First-principles data

Al5As4Sb (100) surface in I-4m2, 6.1 Å thick film; DFT (PBEsol); WF 4.79 eV
fcc platinum (110) surface, 12.5 Å thick film; DFT (PBE); WF 5.36 eV [expt.: work function = 5.4 eV ((110) face)]
Mn (elemental manganese) in Fm-3m, (001) facet, 13.8 Å thick film; r2SCAN meta-GGA (remark: doubtful); WF 4.71 eV [expt.: Mn (I-43m): work function = 3.83 eV (average of many determinations)]
manganese nickel phosphide (MnNiP) in Pnma, (010) facet, 5.2 Å thick film; DFT (PBE); WF 4.60 eV
TaW intermetallic in Cmmm, (100) facet, 11.2 Å thick film; r2SCAN meta-GGA; WF 3.99 eV
aluminum vanadium selenide (AlVSe4) in P2/m, freestanding sheet, 1-layer-thick film; optB86b-vdW; WF 5.68 eV
zirconium titanium nitride (ZrTi2N3) in Immm, (010) facet, 6.6 Å thick film; DFT-LDA; WF 3.16 eV
Pb4SiGe (101) surface in P4/mmm, 8.3 Å thick film; PW91; WF 3.76 eV